{"formula": "rhombohedral Zn3S2Se", "sg": "No. 146", "xc": "PET-MAD-S 1.6 (machine-learned potential)", "V/N [Å3/atom]": 20.6}
{"formula": "tetragonal ordered Si0.5Ge0.5", "sg": "No. 119", "case": "3/3 superlattice", "xc": "GFN1-xTB (tight binding)", "V/N [Å3/atom]": 23.1}
{"formula": "ferroelectric LiNbO3", "sg": "R3c", "xc": "DFT (PBEsol)", "remark": "doubtful", "CBM effective mass [m₀]": 1.46}
{"formula": "tetragonal ordered AlSb0.5As0.5", "sg": "No. 115", "case": "1/1 superlattice", "xc": "PBE+D3(BJ)", "V/N [Å3/atom]": 25.8}
{"formula": "hexagonal BaAuBi", "sg": "No. 194", "xc": "DFT (PBE)", "formation energy per atom [eV/atom]": -0.82}
{"formula": "monoclinic Ag2CuAuPd2Sn2", "sg": "No. 6", "case": "1/1 superlattice", "xc": "DFT (PBEsol)", "mass density [g/cm3]": 11.41, "average nearest-neighbor distance ⟨d_NN⟩ [Å]": 2.716, "length of lattice vector a [Å]": 5.280, "b-axis length [Å]": 4.490, "lattice parameter c [Å]": 5.697, "cell angle beta (conventional cell) [°]": 93.41}
{"formula": "GeSe2", "case": "sheet", "xc": "r2SCAN+D3(BJ)", "formation energy per atom [eV/atom]": -0.11}
{"formula": "orthorhombic Cu2InSb", "sg": "No. 31", "xc": "DFT (PBE)", "V/N [Å3/atom]": 19.0}
{"formula": "tetragonal SrZnF4", "sg": "No. 123", "xc": "SevenNet-l3i5 (machine-learned potential)", "formation energy per atom [eV/atom]": -3.01}
{"formula": "ScTaAlAs", "sg": "Pm", "xc": "optB86b-vdW", "remark": "doubtful: it includes the strain energy of another functional's geometry", "formation energy per atom [eV/atom]": -0.46}
{"formula": "monoclinic ordered Mo0.5W0.5Se0.25Te1.75", "sg": "No. 6", "case": "1/1 superlattice", "xc": "GLLB-SC", "remark": "doubtful", "CBM effective mass [m₀]": 0.61}
{"formula": "monoclinic ordered SnPbSSe0.5Te0.5", "sg": "No. 6", "case": "2/2 superlattice", "xc": "DFT (PBEsol)", "calculated VBM–CBM gap [eV]": 0.00}
{"formula": "WMoNi6", "sg": "P-6m2", "xc": "EAM (force field)", "V/N [Å3/atom]": 11.8}
{"formula": "tetragonal ordered Hf0.5Zr0.5Ge0.5Si0.5O4", "sg": "No. 82", "case": "1/1 superlattice", "xc": "MACE-MPA-0 (machine-learned potential)", "formation energy per atom [eV/atom]": -2.98}
{"formula": "tetragonal MnNi3Al2Zn2", "sg": "No. 123", "case": "4/4 superlattice", "xc": "WC", "mean density of states in a window of roughly ±0.4 eV centred on E_F [states/eV per atom]": 0.510, "spin polarization around the Fermi energy [%]": -15.79, "largest on-site spin moment [μ_B]": 2.809}
{"formula": "dhcp palladium", "sg": "No. 194", "xc": "SCAN", "remark": "doubtful", "mean density of states in a window of roughly ±0.4 eV centred on E_F [states/eV per atom]": 1.653}
{"formula": "trigonal ordered PbSi0.5Ge0.5C2", "sg": "No. 156", "case": "1/1 superlattice", "xc": "PET-OMat-S (machine-learned potential)", "V/N [Å3/atom]": 14.9}
{"formula": "tetragonal BaSrNbTiO6", "sg": "No. 123", "case": "2/2 superlattice", "xc": "SevenNet-0 (machine-learned potential)", "formation energy per atom [eV/atom]": -2.98}
{"formula": "rock-salt LiBr", "sg": "Fm-3m", "lab value": "volume 20.81 Å³/atom (diffraction)", "xc": "DFT (PBE)", "V/N [Å3/atom]": 20.9}
{"formula": "monoclinic Ga2AlBP4", "sg": "No. 6", "xc": "hybrid DFT (HSE06)", "calculated VBM–CBM gap [eV]": 1.47}
{"formula": "tetragonal ordered Sr0.5Ca0.5H2", "sg": "No. 129", "case": "2/2 superlattice", "xc": "PBE+D3(BJ)", "remark": "doubtful", "CBM effective mass [m₀]": 0.52}
{"formula": "tetragonal TiNbRu2Al4", "sg": "No. 115", "xc": "PET-OMAD-S (machine-learned potential)", "remark": "doubtful: it relaxed to a cell whose proportions differ from the given one's by over 8%", "formation energy per atom [eV/atom]": -0.44}
{"formula": "tetragonal Cs2CdPbBr6", "sg": "No. 123", "case": "1/1 superlattice", "xc": "DFT (PBEsol)", "V/N [Å3/atom]": 37.0}
{"formula": "tin disulfide", "case": "sheet", "xc": "DFT-LDA", "ionization potential (IP) [eV]": 6.88}
{"formula": "orthorhombic ordered RhSi0.5Ge0.5", "sg": "No. 26", "case": "1/1 superlattice", "xc": "DFT (PBEsol)", "formation energy per atom [eV/atom]": -0.72}
{"formula": "MoS2", "case": "sheet", "xc": "rev-vdW-DF2", "remark": "doubtful: it includes the strain energy of another functional's geometry", "formation energy per atom [eV/atom]": -0.97}
{"formula": "CuAu-ordered Ga2AsP", "sg": "P-4m2", "xc": "DFT (PBE)", "directionally averaged hole effective mass (harmonic mean) [m₀]": 0.121}
{"formula": "tetragonal Pt3Sb", "sg": "No. 139", "xc": "PET-OMat-S (machine-learned potential)", "V/N [Å3/atom]": 17.2}
{"formula": "Mo3Ir", "sg": "Pm-3n", "xc": "SCAN", "mean density of states in a window of roughly ±0.4 eV centred on E_F [states/eV per atom]": 1.067}
{"formula": "orthorhombic Li2VS2", "sg": "No. 42", "xc": "DFT (PBE)", "mean density of states in a window of roughly ±0.4 eV centred on E_F [states/eV per atom]": 0.487, "spin polarization around the Fermi energy [%]": 33.06, "largest on-site spin moment [μ_B]": 1.458}
{"formula": "LuTlPI", "case": "sheet, 2L, θ = 180°, Tl atop Lu", "xc": "vdW-DF-cx", "remark": "doubtful", "ionization potential (IP) [eV]": 5.33}
{"formula": "triclinic Li4TeSeO6", "sg": "No. 1", "case": "1/1 superlattice", "xc": "WC", "remark": "doubtful: it includes the strain energy of another functional's geometry", "formation energy per atom [eV/atom]": -1.56}